Computed values

- Ti$_3$MoRh$_2$ [P$\bar{3}$m1]: GGA-PBEsol (remark: without LO-TO splitting) highest optical phonon frequency at Γ 275 cm-1
- LaYAgAl [F$\bar{4}$3m]: GGA-PBEsol (remark: without LO-TO splitting) highest optical phonon frequency at Γ 211 cm-1
- YBiSe [P4/nmm]: MACE-MPA-0 (machine-learned potential) (remark: without LO-TO splitting) highest optical phonon frequency at Γ 164 cm-1
- LaIrSbO$_6$ [P312]: MACE-MPA-0 (machine-learned potential) (remark: without LO-TO splitting) highest optical phonon frequency at Γ 626 cm-1
- WRh [P4/mmm]: PET-OMAD-S (machine-learned potential) (remark: without LO-TO splitting) highest optical phonon frequency at Γ 189 cm-1
- V$_4$ZnAlC$_2$ [P$\bar{6}$m2]: GGA-PBEsol (remark: without LO-TO splitting) highest optical phonon frequency at Γ 735 cm-1
- RhNi4 [I4/m]: PET-OMat-S (machine-learned potential) (remark: without LO-TO splitting) highest optical phonon frequency at Γ 250 cm-1
- CaAuZn$_2$ [Cmcm]: PET-MAD-S 1.6 (machine-learned potential) (remark: without LO-TO splitting) highest optical phonon frequency at Γ 209 cm-1
- Hf$_2$PdAu$_3$ [P4mm]: GGA-PBEsol (remark: without LO-TO splitting) highest optical phonon frequency at Γ 168 cm-1
- Al$_8$Si [I4/mmm]: GGA-PBEsol (remark: without LO-TO splitting) highest optical phonon frequency at Γ 300 cm-1
- Sc$_3$Pd$_2$Al$_3$Si [P$\bar{6}$2m]: GGA-PBEsol (remark: without LO-TO splitting) highest optical phonon frequency at Γ 333 cm-1
- CaIn$_3$Bi$_2$ [C2/c]: GGA-PBEsol (remark: without LO-TO splitting) highest optical phonon frequency at Γ 173 cm-1
- IrCu3 [P4/nmm]: PET-OMat-S (machine-learned potential) (remark: without LO-TO splitting) highest optical phonon frequency at Γ 242 cm-1
- Rh$_4$Pt [I4/m]: PET-OMat-S (machine-learned potential) (remark: without LO-TO splitting) highest optical phonon frequency at Γ 195 cm-1
- Mg$_4$La$_2$PtCu [Amm2]: PET-OMAD-S (machine-learned potential) (remark: without LO-TO splitting) highest optical phonon frequency at Γ 252 cm-1
- VSnO$_4$ [I4$_1$md]: PET-OMat-S (machine-learned potential) (remark: without LO-TO splitting) highest optical phonon frequency at Γ 730 cm-1
- SrNiCu2 [R3m]: PET-OMat-S (machine-learned potential) (remark: without LO-TO splitting) highest optical phonon frequency at Γ 247 cm-1
- Cu2ZrF8 [I422]: GGA-PBEsol (remark: without LO-TO splitting) highest optical phonon frequency at Γ 578 cm-1
- IrRh$_2$Zn [I4/mmm]: optPBE-vdW (remark: without LO-TO splitting) highest optical phonon frequency at Γ 229 cm-1
- Cu$_2$CdGeS$_4$ [I$\bar{4}$2m]: GGA-PBEsol (remark: without LO-TO splitting) highest optical phonon frequency at Γ 374 cm-1 [measured: Cu2CdGeS4 (Pmn21): highest zone-centre phonon = 388 cm⁻¹ (powder, 295 K, micro-Raman)]
- La$_2$RhPtP$_2$ [P$\bar{6}$m2]: SevenNet-l3i5 (machine-learned potential) (remark: without LO-TO splitting) highest optical phonon frequency at Γ 263 cm-1
- Rh$_8$Co [I4/mmm]: GGA-PBEsol (remark: not the ground state; without LO-TO splitting) highest optical phonon frequency at Γ 241 cm-1
- Y$_3$IrAg$_2$ [P$\bar{3}$m1]: GGA-PBEsol (remark: without LO-TO splitting) highest optical phonon frequency at Γ 173 cm-1
- VGa$_2$Al$_8$ [P$\bar{1}$]: PET-OMAD-S (machine-learned potential) (remark: without LO-TO splitting) highest optical phonon frequency at Γ 355 cm-1
- Co7Ge3 [C2/m]: MACE-MPA-0 (machine-learned potential) (remark: without LO-TO splitting) highest optical phonon frequency at Γ 274 cm-1
- Co$_6$GaAl$_5$ [Cmmm]: GGA-PBEsol (remark: without LO-TO splitting) highest optical phonon frequency at Γ 407 cm-1
- V3W2Al [P4/mmm]: PET-OMat-S (machine-learned potential) (remark: without LO-TO splitting) highest optical phonon frequency at Γ 333 cm-1
- Mg2AgInSe4 [Cm]: GGA-PBEsol (remark: without LO-TO splitting) highest optical phonon frequency at Γ 304 cm-1
- MgPbBr$_4$ [P2/m]: MACE-MPA-0+D3(BJ) (machine-learned potential) (remark: without LO-TO splitting) highest optical phonon frequency at Γ 231 cm-1
- Sb$_2$S$_2$Te [R3m]: rVV10 (remark: without LO-TO splitting) highest optical phonon frequency at Γ 234 cm-1
- Sr2OPo [P4/nmm]: GGA-PBEsol (remark: without LO-TO splitting) highest optical phonon frequency at Γ 382 cm-1
- Ta$_4$TiC$_5$ [Immm]: MACE-MPA-0 (machine-learned potential) (remark: without LO-TO splitting) highest optical phonon frequency at Γ 651 cm-1